Computed values

| Formula | Space group | System | experiment | Functional | Result |
|---|---|---|---|---|---|
| hexagonal NaF | P6₃/mmc | - | NaF (Fm-3m): cohesive energy 182 kcal/mol (six-coordinate structure); NaF (phase not stated): density 2790 kg/m³ (single crystal, cubic m3m) | DFT (r2SCAN) | ρ_calc 2.87 g/cc; ΔE vs. competing phases 24 meV/atom; cohesive energy of the solid 3.91 eV/atom |
| monoclinic Zn₃(PO₄)₂ | P2₁/c | - | Zn3(PO4)2 (monoclinic, C2/c): density 3.83 g/cm³ | DFT (r2SCAN) | ρ_calc 4.40 g/cc; ΔE vs. competing phases 17 meV/atom; cohesive energy of the solid 4.70 eV/atom |
| cubic RuH (100) | Fm3̄m | - | - | r2SCAN+rVV10 | WF 5.22 eV |
| cubic Na₃SbS₄ | - | - | - | DFT (r2SCAN) | net magnetic moment μ 0.00 Bohr magnetons per atom |
| γ2′-AuCd | - | - | AuCd (Pm-3m): formation enthalpy -37.8 kJ/mol | DFT (r2SCAN) | enthalpy of formation -0.21 eV/atom |
| BiSCl | P-3m1 | (0001) surface | - | r2SCAN+rVV10 | valence band maximum below the vacuum level 6.94 eV |
| simple hexagonal Sn | - | nonmagnetic calculation | Sn (gray, Fd-3m): formation enthalpy -0.5 kcal/mol (298 K) | DFT (PBE) | enthalpy of formation 0.04 eV/atom |
| orthorhombic Cs₂Cd₃Te₄ | Ibam | - | volume 37.08 Å³/atom (diffraction) | DFT (r2SCAN) | volume per atom 39.4 Å³/atom |
| orthorhombic Gd₂Ru₅B₄ | Fmmm | - | - | DFT (r2SCAN) | net magnetic moment μ 1.21 Bohr magnetons per atom |
| tetragonal UAu₂Si₂ | I4/mmm | - | - | DFT (r2SCAN) | ρ_calc 12.19 g/cc; ΔE vs. competing phases -46 meV/atom; cohesive energy of the solid 4.73 eV/atom; electronic DOS g(E_F) 0.33 per eV per atom |
| cubic LiNb₃O₃ | Pm3̄m | - | - | DFT (r2SCAN) | net magnetic moment μ 0.00 Bohr magnetons per atom |
| BaSr4O5 | I4/m | - | - | DD-RSH-CAM with spin-orbit coupling | computed excess of the smallest direct bandgap over the fundamental bandgap at the DD-RSH-CAM level 0.00 eV |